First-principles data

Compound, Symmetry, System, Method, Remark, Result, measured
orthorhombic WVC2, "Pmm2, #25", "-2.25% biaxial strain in the (100) plane, other dimensions held", revPBE, -, theoretical band gap 0.00 eV, -
L10 PdPt, -, -, PET-OMat-S (machine-learned potential), -, formation energy -0.05 eV/atom, -
ScYTa2O8, C2, -, SevenNet-l3i5+D3(BJ) (machine-learned potential), -, volume 11.7 Å³/atom, -
ScNbH2, Pmmm, +3.6% biaxial strain in the (100) plane, PET-MAD-S 1.6 (machine-learned potential), -, lowest optical phonon at the zone centre (negative if imaginary) 205.4 cm⁻¹, -
Ge3SiO8, C2, +0.8% biaxial strain in the (010) plane, DFT (PBE), -, static dielectric constant 5.2, -
tetragonal ordered In0.2Sc0.8N, "I4/m, #87", -, r2SCAN meta-GGA, without LO-TO splitting, highest zone-center phonon frequency 561 cm-1, -
beta-Si3N4, -, started as P63, HSE06 hybrid DFT, -, theoretical band gap 5.78 eV, Si3N4 (amorphous): band gap 5.0 eV (298 K)
GaAl3As4, Amm2, -, CHGNet 0.3.0 (machine-learned potential), -, volume 23.6 Å³/atom, -
CuPt, P-6m2, -, DFT-LDA, -, mean Fermi velocity 7.303 10⁵ m/s, -
cubic AlScO3, "Pm-3m, #221", -, DFT (PBEsol), -, hole mass (harmonic mean over directions) 0.647 m_e, -
diamond-cubic Ge, -, -, HSEsol, -, theoretical band gap 0.29 eV, -
cubic Laves phase YCo2, -, -, MACE-MPA-0 (machine-learned potential), -, formation energy -0.17 eV/atom, -
tetragonal NaLaZr2O6, "P4/mmm, #123", at 2 GPa, DFT-LDA, -, volume 13.3 Å³/atom, -
Ta2W2Mo, Fmm2, -0.8% uniaxial strain along [001], DFT (PBEsol), -, volume 16.3 Å³/atom, -
hexagonal WO3, "P6/mmm, #191", -, MACE-MPA-0 (machine-learned potential), -, bulk modulus 163 GPa, WO3 (P21/c): bulk modulus 27 GPa
NaCl-type FeN, -, -, DFT (PBEsol), not the ground state; doubtful, largest spin moment on one atom 2.016 μB, -
cubic ordered Sn0.5Si0.5O2, "F-43m, #216", -, SevenNet-l3i5 (machine-learned potential), -, volume 22.8 Å³/atom, -
cubic KLaZrNbO6, "F-43m, #216", at 5 GPa, DFT (PBEsol), -, lattice constant a 8.055 Å; density 5.822 g/cm³; mean distance to the nearest neighbour 2.158 Å; shortest distance from La to its first shell of neighbours 2.848 Å; longest distance from La to its first shell of neighbours 2.848 Å; change in volume -2.547 %, -
monoclinic RuCuAl4, "P2_1/m, #11", -3% uniaxial strain along [001], DFT (PBEsol), -, longest distance from Al to its first shell of neighbours 3.064 Å, -
monoclinic Ge2In2STe4, "Cm, #8", -, DFT-LDA, -, formation energy -0.18 eV/atom, -
trigonal MoVS2Te2, "P3m1, #156", +1.5% uniaxial strain along [1-100], HSE06 hybrid DFT, -, largest spin moment on one atom 1.065 μB, -
monoclinic Ti4MoAl3, "Cm, #8", -3% biaxial strain in the (100) plane, r2SCAN meta-GGA, -, volume 15.7 Å³/atom, -
ordered Cd0.75Zn0.25Cl2, -, two-dimensional structure, HSE06@PBE, -, ionization energy 8.71 eV, -
Li2Sb2O3Te3, R3, -1% uniaxial strain along [0001], DFT (PBEsol), -, "density of states within about 0.2 eV of the Fermi level 0.096 states/eV per atom; energy relative to the unstrained cell 0.475 meV/atom; uniaxial stress, positive in tension -0.654 GPa", -
Y2ScInN4, I4/mmm, -, SevenNet-l3i5 (machine-learned potential), -, volume 13.7 Å³/atom, -
wurtzite InP, -, "+2% biaxial strain in the (0001) plane, other dimensions held", HSE03, -, theoretical smallest direct gap 1.190 eV, "InP (P63mc): band gap 1.42 eV (nanostructure, 300 K, photoluminescence)"
rhombohedral Sn4P3, "R-3m, #166", +1.5% uniaxial strain along [11-20], DFT (PBE), -, volume 24.1 Å³/atom, -
trigonal Sc2Ge2Se2S3, "P3m1, #156", +1% biaxial strain in the (0001) plane, DFT-LDA, -, volume 20.7 Å³/atom, -
Au, Fm-3m, -, EAM (force field), -, longitudinal speed of sound in a polycrystal 3.254 km/s; transverse speed of sound in a polycrystal 1.196 km/s; elastic Debye temperature 157.2 K, "longitudinal speed of sound 3240 m/s, or 3.24 km/s (293 K, hard drawn), transverse speed of sound 1200 m/s (293 K, hard drawn), Debye temperature 165 K (compiled low-temperature limit)"
trigonal PbGe2C3, "P3m1, #156", -, DFT (PBE), -, formation energy 0.91 eV/atom, -
orthorhombic YSc2InN4, "Pmm2, #25", -, PET-OMAD-S (machine-learned potential), -, volume 12.3 Å³/atom, -
monoclinic LuScTa2O8, "Cm, #8", "-3% uniaxial strain along [100], other dimensions held", r2SCAN meta-GGA, -, mean electron effective mass 0.94 m_e, -